Compound	Symmetry	System	Functional	Remark	Result	experiment
wurtzite gallium antimonide	P63mc	-	DFT (PBEsol)	doubtful: the gap is so narrow that the bands may be crossed or inverted	calculated band gap 0.0 eV	GaSb (P63mc): band gap = 0.84 eV (nanostructure, monochromated valence EELS onset)
Ga2B2N3Sb	Pmm2	-	vdW-DF-C09	-	calculated band gap 0.0 eV	-
La3Co5GeO14	P1	-	PBE+U	-	volume 13 Å³ per atom	-
LaMnZn2	P4/mmm	ferromagnetic (100) sheets with alternating magnetization	PW91	-	density of states within about 0.4 eV of the Fermi level 0.863 states/eV per atom; largest spin moment on one atom 3.374 μB	-
tin	P4/nmm	uniaxial strain ∥ [001]: +2%, transverse dimensions constant	LAK	-	density of states within about 0.4 eV of the Fermi level 0.592 states/eV per atom; highest zone-centre vibration of the computed cell 94.57 cm⁻¹; uniaxial stress, positive in tension 1.796 GPa	-
BeCd2Se2Te	P3m1	-	DFT (PBE)	doubtful	static permittivity 11	-
InGaAlAs3	Cm	-	DFT (PBE)	-	mean electron mass 0.05 electron masses	-
ordered Hf0.5Zr0.5O2	Pmmn	-2% biaxial strain parallel to (001)	PET-OMAD-S+D3(BJ) (machine-learned potential)	-	volume 10 Å³ per atom	-
Cd8SSeTe6	Pmm2	-	DFT (PBE)	-	mean electron mass 0.05 electron masses	-
ThCr2Si2-type LaCo2Si2	-	-	DFT (PBEsol)	-	volume 16 Å³ per atom	volume = 16.27 Å³/atom (diffraction)
cubic zirconium mononitride	-	uniaxial strain ∥ [001]: +2%	PW91	-	density of states at the Fermi level 0.345 states/eV per atom; mean Fermi velocity 9.896 10⁵ m/s; energy relative to the unstrained cell 6.923 meV/atom; uniaxial stress, positive in tension 8.856 GPa	-
H2Mg2SiO5	Imm2	+2% biaxial strain parallel to (001)	DFT (PBEsol)	-	calculated smallest direct gap 4.577 eV	-
ordered Mg0.5Zn0.5O	Pmn21	-	SevenNet-l3i5 (machine-learned potential)	-	volume 13 Å³ per atom	-
RuNiSi2	P21	uniaxial strain ∥ [001]: -2%	DFT (PBEsol)	-	calculated band gap 0.0 eV	-
RbLaAu4O8	I-4	-	DFT (PBEsol)	-	volume 14 Å³ per atom	-
PtCu4	Immm	+0.8% biaxial strain parallel to (001)	DFT (PBEsol)	-	lattice constant a 2.685 Å; lattice constant b 3.549 Å; lattice constant c 12.88 Å; density 12.15 g/cm³; mean distance to the nearest neighbour 2.501 Å; shortest distance from Pt to its first shell of neighbours 2.605 Å	-
β-strontium disilicide	-	-	DFT (PBE)	-	lattice constant a 4.465 Å; lattice constant c 13.83 Å; density 3.465 g/cm³; mean distance to the nearest neighbour 2.624 Å; shortest distance from Si to its first shell of neighbours 2.337 Å; longest distance from Si to its first shell of neighbours 2.498 Å	a = 4.438, c = 13.83 Å (α-ThSi2 type, high-pressure high-temperature synthesised form, X-ray diffraction), density = 3.51 g/cm³ (α-ThSi2 type, high-pressure high-temperature synthesised form, X-ray diffraction)
HfSi6C7	R3m	-	MACE-MPA-0 (machine-learned potential)	-	energy of formation -0.2 eV per atom	-
Mn2FeCo	Pmm2	-	PET-OMat-S (machine-learned potential)	without LO-TO splitting	top optical phonon 279 cm⁻¹	-
ZrHfTi2O8	P-1	+2% biaxial strain parallel to (001)	CHGNet 0.3.0 (machine-learned potential)	-	energy relative to the unstrained cell 8.347 meV/atom; mean in-plane stress, positive in tension 5.627 GPa	-
ordered Hg0.5Zn0.5S	P3m1	-	Stillinger-Weber (force field)	-	elastic constant C44 22.91 GPa; Poisson's ratio (Hill average) 0.354; longitudinal speed of sound in a polycrystal 4.498 km/s; transverse speed of sound in a polycrystal 2.139 km/s; elastic Debye temperature 254.4 K	-
cadmoselite (cadmium selenide)	-	+1.6% biaxial strain parallel to (11-20)	PET-OMAD-S (machine-learned potential)	-	volume 29 Å³ per atom	unstrained CdSe (P63mc): volume = 28.05 Å³/atom (diffraction)
TaNbP2	Pmm2	-0.5% biaxial strain in the (010) plane	r2SCAN meta-GGA	-	density of states within about 0.2 eV of the Fermi level 0.095 states/eV per atom; energy relative to the unstrained cell 0.928 meV/atom; mean in-plane stress, positive in tension -1.739 GPa	-
Co3Pd2Ni2	R3m	+1.6% biaxial strain parallel to (0001)	EAM (force field)	-	energy relative to the unstrained cell 5.474 meV/atom; mean in-plane stress, positive in tension 4.256 GPa	-
Ga3Al3As2PSb3	P31c	-	DFT-LDA	doubtful: it includes the strain energy of another functional's geometry	energy of formation -0.2 eV per atom	-
La6ZnPbC2	P4/mmm	-	DFT (PBEsol)	-	energy of formation -0.2 eV per atom	-
W4Cu3	Fmm2	-	vdW-DF-cx	doubtful: it includes the strain energy of another functional's geometry	energy of formation 0.3 eV per atom	-
SrPbSc4O8	Amm2	-	DFT (PBE)	-	energy of formation -3.0 eV per atom	-
ordered In0.5Ga0.5As	Aem2	uniaxial strain ∥ [001]: -0.5%	r2SCAN meta-GGA	-	calculated band gap 0.4 eV	In0.5Ga0.5As (alloy): band gap = 0.8 eV (polycrystal, 100 K, direct, n = 5e16 to 2.5e18 cm-3, photoconductivity)
BaZnAsF	P4/nmm	-	PBEsol+D3	-	calculated smallest direct gap 0.225 eV	-
ideal β-cristobalite GeO2	Fd-3m	-	DFT (PBE)	-	volume 21 Å³ per atom	GeO2 (P42/mnm): volume = 9.23 Å³/atom (diffraction)
tetragonal BTO	P4mm	biaxially strained by +1% in the (100) plane, cell otherwise fixed	DFT (PBEsol)	-	energy relative to the unstrained cell 2.376 meV/atom; mean in-plane stress, positive in tension 2.896 GPa	-